Computed values

## GaAlB2P4 (Amm2), using the GaAlB2As4 cell parameters
SevenNet-l3i5 (machine-learned potential) results
min. optical phonon freq. at Γ (imag. as negative): 108.3 cm^-1

## M-type LuTaO4, under uniaxial strain of -0.5% in the [001] direction
r²SCAN results
min. optical phonon freq. at Γ (imag. as negative): 103.4 cm^-1
mean electronic dielectric constant ε_∞: 4.407
n_∞ (orientational average): 2.099
measured: unstrained LuTaO4 (M'-type fergusonite, P2/a, P2/c): electronic permittivity = 4.18 (ceramic, 300 K, infrared reflectivity fit)

## ordered Cd0.5Zn0.5S (P3m1)
GGA-PBEsol results
min. optical phonon freq. at Γ (imag. as negative): 28.91 cm^-1
average κ_L at 300 K: 7.152 W/mK
lattice thermal conductivity perpendicular to the c axis at 300 K: 8.040 W/mK
directionally averaged lattice thermal conductivity at 300 K without isotope scattering: 7.397 W/mK

## Sn2Pb9Si (P3m1)
PET-MAD-S 1.6 (machine-learned potential) results
min. optical phonon freq. at Γ (imag. as negative): 12.63 cm^-1

## TaMoCoPt (Pmmm)
GGA-PBEsol results
min. optical phonon freq. at Γ (imag. as negative): 123.2 cm^-1

## Co4HfZrSi4 (Cmmm)
GGA-PBEsol results
min. optical phonon freq. at Γ (imag. as negative): 114.5 cm^-1
dimensionless electron–phonon coupling λ_el-ph: 0.211
average distance an electron travels between collisions at 300 K: 10.49 nm

## VW2 (I4/mmm), sheared by +1.5% between the [001] and [110] axes
r²SCAN results
min. optical phonon freq. at Γ (imag. as negative): 164.0 cm^-1

## HOF (P212121)
rVV10 results
min. optical phonon freq. at Γ (imag. as negative): 76.77 cm^-1

## IrIn6 (P4/mmm), at 2 GPa
MACE-MPA-0 (machine-learned potential) results
min. optical phonon freq. at Γ (imag. as negative): 36.41 cm^-1

## Sc3InS (Pm-3m)
PET-MAD-S 1.6 (machine-learned potential) results
min. optical phonon freq. at Γ (imag. as negative): 90.36 cm^-1

## AgAl3As2Se2 (P-4m2)
LDA results
min. optical phonon freq. at Γ (imag. as negative): 33.53 cm^-1

## Nb2OsNiSn2 (I-42d)
r²SCAN results
min. optical phonon freq. at Γ (imag. as negative): 91.67 cm^-1

## SrPH (R3m)
PBEsol+D3 results
min. optical phonon freq. at Γ (imag. as negative): 171.0 cm^-1

## Fr2NaInF6 (Fm-3m)
r²SCAN results
min. optical phonon freq. at Γ (imag. as negative): 60.85 cm^-1

## KSiO2H (Cmcm)
SevenNet-0 (machine-learned potential) results
remark: doubtful: it relaxed to a cell whose proportions differ from the given one's by over 8%
min. optical phonon freq. at Γ (imag. as negative): -102.2 cm^-1

## CsTiO6Cl (P312), +2.4% (0001) biaxial strain
r²SCAN+D3(BJ)-ATM results
min. optical phonon freq. at Γ (imag. as negative): 62.27 cm^-1
mean electronic dielectric constant ε_∞: 3.687
n_∞ (orientational average): 1.920

## Sr2LuFeO6 (Fm-3m)
HSE results
remark: not the ground state
min. optical phonon freq. at Γ (imag. as negative): -113.8 cm^-1

## 3R-NbS2, sheared by +2.25% between the [11-20] and [1-100] axes
r²SCAN+D3(BJ) results
min. optical phonon freq. at Γ (imag. as negative): 217.9 cm^-1

## ZnSnSeO6 (P312)
GGA-PBEsol results
min. optical phonon freq. at Γ (imag. as negative): 103.5 cm^-1

## SnSiC (P-3m1)
SevenNet-0 (machine-learned potential) results
min. optical phonon freq. at Γ (imag. as negative): 55.66 cm^-1

## layered perovskite Sr2VO4, +2.4% (100) biaxial strain
MACE-MPA-0 (machine-learned potential) results
min. optical phonon freq. at Γ (imag. as negative): 90.56 cm^-1

## Ga3VO7 (R3m)
r²SCAN results
min. optical phonon freq. at Γ (imag. as negative): 36.96 cm^-1
mean electronic dielectric constant ε_∞: 3.880
n_∞ (orientational average): 1.970
n_e − n_o: -0.002

## MgAg2SnS4 (P-42m)
r²SCAN results
min. optical phonon freq. at Γ (imag. as negative): 30.19 cm^-1

## Sr4N2HI (R-3m)
PBE0+SOC results
min. optical phonon freq. at Γ (imag. as negative): 40.16 cm^-1